* tetragonal HgNi2O4 (space group #88): r²SCAN+U volume 11 Å³ per atom
* scheelite-type caesium perrhenate: r2SCAN density 4.95 g/cm³, energy above competing phases -200 meV/atom, cohesive energy 5.32 eV/atom [lab value: CsReO4 (orthorhombic H0_4, Pnma): density 4.99 g/cm³]
* hexagonal carborundum (SiC) (space group #187): PBE volume 11 Å³ per atom [lab value: SiC (R3m): volume 10.36 Å³/atom (diffraction)]
* YOBr (space group P4/nmm): vdW-DF3-opt2 volume 20 Å³ per atom
* rhombohedral MgMnF6 (space group #148): r2SCAN volume 12 Å³ per atom
* Sr2CuO3 (space group Immm): r2SCAN density 5.48 g/cm³, energy above competing phases -32 meV/atom, cohesive energy 4.99 eV/atom
* LiSbS2 (space group Pnma): r²SCAN+D4 density 3.64 g/cm³, energy above competing phases -15 meV/atom
* Co3VSe4 (space group R3m): r2SCAN net moment 0.0 μB per atom